1. H3P7O9 (P1), NSP calculation: r2SCAN calculated smallest direct gap 4.34 eV
2. BeZnGe2N4 (I-4): B3LYP calculated smallest direct gap 4.07 eV, calculated energy gap including spin-orbit interaction 4.06 eV, mass per unit volume 5.46 g/cm^3, ΔE vs. competing phases 45 meV atom⁻¹
3. AlSbO4 (P21/c): PBE0 calculated smallest direct gap 4.69 eV, mass per unit volume 5.76 g/cm^3, ΔE vs. competing phases 10 meV atom⁻¹
4. SnHg7P4Br6 (P213): HSE06 calculated smallest direct gap 2.75 eV, calculated energy gap including spin-orbit interaction 2.69 eV
5. Ti4BaO9 (Pmmn): HSE06 calculated smallest direct gap 4.69 eV
6. CuNdCl4 (I41/a): HSE06 (remark: 4f levels left out) calculated smallest direct gap 3.93 eV
7. MgY2GeO6 (P21/c): HSE06 calculated smallest direct gap 6.77 eV, mass per unit volume 5.65 g/cm^3, ΔE vs. competing phases 15 meV atom⁻¹
8. BiO2 (P2/c): HSE06 calculated smallest direct gap 1.69 eV, calculated energy gap including spin-orbit interaction 1.10 eV [experiment: BiO2 (C2/c): optical gap 2.0 eV (at an unstated temperature), band gap 2.0 eV (powder)]